1. MgCo6Si4Ge2 (#156): optB86b-vdW calculated bandgap 0.00 eV
2. CdSnSi2O6 (#15), +2.4% biaxial strain in the (001) plane: HSE06@PBE calculated bandgap 3.93 eV
3. GeSi2 (#8): GFN1-xTB (tight binding) calculated bandgap 0.29 eV
4. NbMoS2Se2 (#156), +1.6% biaxial strain in the (0001) plane: r²SCAN calculated bandgap 0.00 eV
5. GeSi3O8 (C2/m): AM05 calculated bandgap 3.96 eV
6. GaAl5As6 (#25), +2% uniaxial strain along [010]: PBE0@PBE calculated bandgap 2.55 eV
7. 2H-WSe2 (P63/mmc), -2% biaxial strain in the (0001) plane: HSE06 (remark: doubtful: the step to a band edge, which was taken from another method's bands, may not hold here) calculated bandgap 1.35 eV; vs lab value: unstrained WSe2 (P63/mmc): band gap 1.2 eV (indirect)
8. Ti2S2Se, 2D form: HSE06 calculated bandgap 0.00 eV
9. WMoSe4 (C2/m), -1.5% uniaxial strain along [010]: HSE06@PBE calculated bandgap 1.24 eV; vs lab value: Mo0.5W0.5Se2 (monolayer, P63/mmc): optical gap 1.65 eV (monolayer, 12 K, photoluminescence)
10. TiSiC2 (#156), +2% biaxial strain in the (0001) plane: LDA calculated bandgap 1.10 eV
11. ordered PbZr0.5Ti0.5O3 (#99), -3% biaxial strain in the (001) plane, other dimensions held: AM05 calculated bandgap 1.60 eV
12. Ba2LaAg5S6 (#12): PBE calculated bandgap 1.31 eV
13. Nb3Ti2Si3 (#193): r²SCAN calculated bandgap 0.00 eV
14. Y3ScHg4 (#229): LDA calculated bandgap 0.00 eV
15. PtCu2Al6 (#139), at 3 GPa: MS2 calculated bandgap 0.00 eV
16. ordered Sn0.5Si0.5O2 (#5): PBEsol0 calculated bandgap 5.35 eV
17. Si7C3Ge4 (#44), at 10 GPa: r²SCAN calculated bandgap 0.00 eV
18. La2ScAlO6 (#87), +3% biaxial strain in the (001) plane, other dimensions held: HSE06 calculated bandgap 5.03 eV
19. InGaTe3 (#12): PBE calculated bandgap 0.00 eV
20. HfGe2SiO8 (#35): HSE06 calculated bandgap 4.16 eV
21. Mg2Ag3In3 (#187), -1.2% biaxial strain in the (0001) plane: PBEsol calculated bandgap 0.00 eV
22. ordered Ge0.5Si0.5C (#115): r2SCAN+rVV10 calculated bandgap 1.76 eV
23. PdRu3Si2 (P-3m1), at 3 GPa: PBE calculated bandgap 0.00 eV
24. Zn2PI (#166): r²SCAN calculated bandgap 0.00 eV